Simulation summary

Crystal, Symmetry, System, Theory, Remark, Result, expt.
MnFeCoNi, "I4̄m2, No. 119", -, DFT-PBEsol, -, lowest zone-center optical phonon frequency (negative if imaginary) 223.2 cm⁻¹, -
NbMn₄Mo₅, "P4/mmm, No. 123", -, DFT-PBEsol, -, lowest zone-center optical phonon frequency (negative if imaginary) 54.22 cm⁻¹, -
sodium oxide, "P4₂/mnm, No. 136", -, MN15-L, -, electron band mass 0.31 m_0, -
In2Se, C2/m, -1.2% biaxial strain in the (100) plane, DFT-PBEsol, -, mean density of states in a window of roughly ±0.2 eV centred on E_F 0.206 states/eV per atom; strain energy E_s 1.131 meV/atom; avg. in-plane stress (+ = tension) -0.469 GPa, -
Hf₃Mo₂C₂N₃, "R3m, No. 160", -, MACE-MPA-0 (machine-learned potential), -, lowest zone-center optical phonon frequency (negative if imaginary) 64.89 cm⁻¹, -
Nb4Ru5Al, P4/mmm, -, vdW-DF-cx, doubtful: it includes the strain energy of another functional's geometry, formation energy per atom -0.29 eV per atom, -
NiAg8In5, Amm2, -, DFT-r2SCAN, -, formation energy per atom 0.00 eV per atom, -
GeSi₅, "P2/c, No. 13", +3% (001) biaxial strain, MS2, -, direction-averaged hole mass m_h (harmonic mean) 0.233 m_0; strain energy E_s 19.53 meV/atom; avg. in-plane stress (+ = tension) 4.978 GPa, -
Ba₂Pd₆GaAs, "R3̄m, No. 166", [0001] axis strained uniaxially by -1.5%, DFT-HSE06, -, V/N 22.0 Å³/atom, -
cubic potassium fluorosilicate, "Fm3̄m, No. 225", -, PBE0@PBE, -, calculated band gap E_g 10.59 eV, "optical gap = 9.6 eV (powder, 7.3 K, exciton peak in synchrotron VUV luminescence excitation spectrum)"
ZnGeS₃, "R3̄, No. 148", -, DFT-r2SCAN, -, electron band mass 0.16 m_0, -
TaSn2S2Se4, C2/m, +2.25% shear strain between [010] and [100], rev-vdW-DF2, -, calculated band gap E_g 0.00 eV, -